Computed values

Within r2SCAN, WMn₂GaB₄ in Pmmm (remark: doubtful) is found to have a volume of 9.3 Å³/atom.

Within r2SCAN, dicalcium cuprate (Ca₂CuO₃) in Immm (pressure: 5 GPa) is found to have a lattice constant a of 3.184 Å, a lattice constant b of 3.747 Å, a lattice constant c of 12.00 Å, a density of 4.449 g/cm³, a mean distance to the nearest neighbour of 2.027 Å and a shortest distance from Ca to its first shell of neighbours of 2.281 Å. As measured, Ca2CuO3 (Immm) has a = 3.259, b = 3.779, c = 12.239 Å (diffraction, on the paper's own axes). As measured, Ca2CuO3 (Immm) at ambient pressure has a density of 4.28 g/cm³ (single crystal, directly measured density).

ScAlN2 in Pca21 was studied in r2SCAN, where its computed band gap equals 2.13 eV.

Within PBEsol, MgLa₃Ce₃Sn in P4̄m2 is found to have a density of states within about 0.2 eV of the Fermi level of 2.798 states/eV per atom, a spin polarisation near the Fermi level of 38.12 % and a largest spin moment on one atom of 0.786 μB.

Within HSE06, epsilon-Ti2N in P42/mnm (+3% shear strain between [110] and [001]) is found to have a density of states within about 0.2 eV of the Fermi level of 0.355 states/eV per atom, an energy relative to the unstrained cell of 5.740 meV/atom and a shear stress of 5.046 GPa.

ZrVNbSb in I4/mmm was studied in PBEsol, where its energy of formation equals -0.18 eV/atom.

In2CuSb in Amm2 was studied in PET-OMat-S (machine-learned potential), where its shear modulus (Hill average) equals 14.13 GPa, its Young's modulus (Hill average) equals 38.42 GPa, its Poisson's ratio (Hill average) equals 0.359, its longitudinal speed of sound in a polycrystal equals 3.148 km/s, its transverse speed of sound in a polycrystal equals 1.475 km/s and its elastic Debye temperature equals 165.8 K.

AgHg₂AlS₄ in I4̄2m was studied in PET-OMat-S (machine-learned potential), where its lowest optical phonon at the zone centre (negative if imaginary) equals 29.38 cm⁻¹.

Ti₂Nb₄Ni₉ in P1̄ was studied in HSE12s, where its computed band gap equals 0.00 eV.

Within r2SCAN-L, VWSi₂C₄ in P3m1 is found to have a computed band gap of 0.00 eV.

Within LDA, hydrogen chloride (HCl) in Fm3̄m (pressure: 1.5 GPa) is found to have a volume of 10.4 Å³/atom. Experiment gives HCl (Cmc21) at ambient pressure a volume of 19.77 Å³/atom (diffraction).

BaSrAgBi in F4̄3m (-1% (111) biaxial strain) was studied in LAK, where its energy relative to the unstrained cell equals 1.264 meV/atom and its mean in-plane stress, positive in tension equals -0.507 GPa.